Within r2SCAN meta-GGA, monoclinic CsRbK4Cl6 (C2/m) is found to have a formation energy of -2.21 eV/atom.
Within r2SCAN meta-GGA, tetragonal LaFe2AlO6 (P4/mmm) is found to have a volume of 11.1 Å³/atom.
Within r2SCAN+D3(BJ), monoclinic ordered Mg2SI1.5Br0.5 (Cm) (remark: doubtful) is found to have an electron effective mass of 0.43 m_e.
orthorhombic H4CrO2I2 (Pmna) (at a pressure of 2.5 GPa) was studied in PBEsol+SOC, where its magnetic moment equals 0.44 μB/atom.
trigonal VPt2SSe5 (P3m1) was studied in HSE12, where its largest spin moment on one atom equals 1.431 μB.
Within HSE06+D3, C22F14 (C2/m) (at 2 GPa) is found to have a lowest optical phonon at the zone centre (negative if imaginary) of 20.78 cm⁻¹.
Within rVV10, monoclinic C26H28N4O2 (P21/c) (at a pressure of 0.5 GPa) is found to have a change in volume of -3.153 %.
Within LAK, body-centered cubic tantalum (+1% equibiaxial strain in (111)) is found to have a calculated band gap of 0.00 eV. When unstrained Ta (Im-3m) is measured, the band gap is 0 eV (a metal, no gap).
tetragonal Ru2Ni9As (P4/mmm) was studied in r2SCAN meta-GGA, where its calculated band gap equals 0.00 eV.
Within r2SCAN+rVV10+SOC, NbZrW2C4 (P-1) (remark: doubtful: it includes the strain energy of another functional's geometry) is found to have a formation energy of -0.36 eV/atom.
Within r2SCAN+rVV10, cubic Cr6NiPt (Pm-3) (remark: doubtful: a missing or small moment may come from starting with too little spin, or none) is found to have a formation energy of 0.24 eV/atom.
Within rSCAN, trigonal ZrVN2 (P3m1) (+1% equibiaxial strain in (0001)) is found to have a calculated band gap of 0.00 eV.
orthorhombic Nb4MnRu (Amm2) was studied in r2SCAN meta-GGA, where its density equals 9.115 g/cm³ and its mean distance to the nearest neighbour equals 2.692 Å.
trigonal ordered Sn0.5625Si0.4375 (P3m1) (at a pressure of 2 GPa) was studied in SCAN, where its density of states within about 0.4 eV of the Fermi level equals 0.162 states/eV per atom.
tetragonal ordered SnSe0.8Te0.2 (I4/mmm) was studied in MACE-MPA-0 (machine-learned potential), where its formation energy equals -0.40 eV/atom.
La2CoRu2Ni (C2/m) (on the lattice of La2IrRu2Ni) was studied in optPBE-vdW, where its density of states within about 0.2 eV of the Fermi level equals 0.923 states/eV per atom, its spin polarisation near the Fermi level equals -18.45 % and its largest spin moment on one atom equals 0.976 μB.